Crystal & Space group & Case & Functional & Remark & ω$_{max}$(Γ) [cm^-1] & expt. \\
\hline
magnesium cadmium sulfide Mg$_2$Cd$_3$S$_5$ & #119 & - & r2SCAN & without LO-TO splitting & 388 & - \\
rhombohedral germanium(II) telluride & - & shear strain of +1.5% between the [0001] and [1$\bar{1}$00] directions & AM05 & without LO-TO splitting & 123 & unstrained GeTe (rhombohedral ferroelectric, R3m): highest zone-centre phonon = 127 cm⁻¹ (Raman scattering) \\
LiNbO3-type zinc tin trioxide & #161 & [0001] axis strained by +2.25%, remaining dimensions unchanged & r2SCAN & without LO-TO splitting & 679 & - \\
aluminium tetraoxycarbide (Al$_4$CO$_4$) & #36 & - & PBEsol & without LO-TO splitting & 892 & - \\